Calculated properties

Compound & Space group & System & experimental value & Method & Remark & Bulk modulus [GPa] \\
\hline
trigonal barium disilicide & - & - & BaSi2 (Pnma): bulk modulus = 27.9 GPa & PET-OMat-S (machine-learned potential) & - & 49 \\
YCu2InO4 & P-3m1 & - & - & MACE-MPA-0 (machine-learned potential) & - & 113 \\
TiCuAl$_2$ & P4/mmm & - & - & EAM (force field) & doubtful: it relaxed to a cell whose proportions differ from the given one's by over 8% & 78 \\
Mg$_3$Tm & Pm$\bar{3}$m & - & - & CHGNet 0.3.0 (machine-learned potential) & - & 39 \\
YIn$_2$GaO$_6$ & R3 & - & - & SevenNet-0 (machine-learned potential) & - & 146 \\
BaPbNb$_2$O$_6$ & P4/mmm & - & - & MACE-MPA-0 (machine-learned potential) & - & 167 \\
cobalt (Co) & Fm$\bar{3}$m & - & bulk modulus = 187 GPa (fcc) & LDA & - & 264 \\
Ti$_3$C$_2$Ta & P6$_3$/mmc & - & - & PET-OMat-S (machine-learned potential) & - & 170 \\
ZnHgTe2 & P3m1 & - & - & PBEsol & - & 44 \\
La$_4$Se$_3$S & Pm$\bar{3}$m & fixed Lu$_4$Se$_3$S cell & - & r2SCAN & - & 211 \\
SrBr2 & Fm-3m & on the lattice of SrCl2 & - & PBE & - & 56 \\
SnCdZn$_2$O$_4$ & Pm & - & - & MACE-MPA-0 (machine-learned potential) & - & 68 \\
ZnGa$_6$SiN$_8$ & P$\bar{4}$2m & - & - & GFN1-xTB (tight binding) & - & 95 \\
trigonal selenium & - & - & bulk modulus = 9.1 GPa (hexagonal, 298 K) & r2SCAN+D3(BJ) & - & 19 \\
Ba$_2$Ag$_2$PSb & P$\bar{6}$m2 & fixed Ba$_2$Ag$_2$PAs cell & - & PBEsol & - & 71 \\
Mg & Fm-3m & - & Mg (P63/mmc): bulk modulus = 35.4 GPa (300 K) & PBEsol+D3(BJ) & - & 41 \\
AgCuAl$_3$ & P3m1 & - & - & PET-OMat-S (machine-learned potential) & - & 88 \\
zincblende gallium nitride & - & - & GaN (hexagonal, P63mc): bulk modulus = 188 GPa & r2SCAN+D4 & - & 204 \\
omega-titanium & - & - & bulk modulus = 138 GPa (ω) & PBEsol & - & 121 \\
CaZnO2 & P3m1 & - & - & MACE-MPA-0 (machine-learned potential) & - & 88 \\
CsCl-type YRh & - & - & - & MACE-MPA-0 (machine-learned potential) & - & 108 \\
ScNbGe$_2$Te$_2$ & P4mm & - & - & PET-OMat-S (machine-learned potential) & - & 79 \\
CoAuSn$_2$ & P$\bar{3}$m1 & - & - & MACE-MPA-0 (machine-learned potential) & - & 98 \\
Rh & Fm-3m & - & bulk modulus = 270.4 GPa (measurement temperature between 1 and 300 K) & PBEsol & - & 297 \\
Pb$_2$GeSSe$_2$ & Immm & - & - & MACE-MPA-0 (machine-learned potential) & - & 51 \\
SiSn & Pmma & - & - & SevenNet-l3i5 (machine-learned potential) & - & 59 \\
Zn2SeTe & P2 & - & - & MACE-MPA-0 (machine-learned potential) & - & 58 \\
Zn4SnSiO8 & I-4 & - & - & rigid-ion Morse (force field) & - & 121 \\
TlPbI3 & Pm-3m & on the lattice of CsPbI3 & - & PBE & - & 13 \\
Zr$_3$V$_2$CN$_4$ & R$\bar{3}$m & - & - & PET-OMat-S (machine-learned potential) & - & 237 \\
Ga$_5$P$_2$AsSb$_2$ & Cm & - & - & SevenNet-0 (machine-learned potential) & - & 54 \\
CuCoPtNi & Pmmm & - & - & PET-OMat-S (machine-learned potential) & - & 172 \\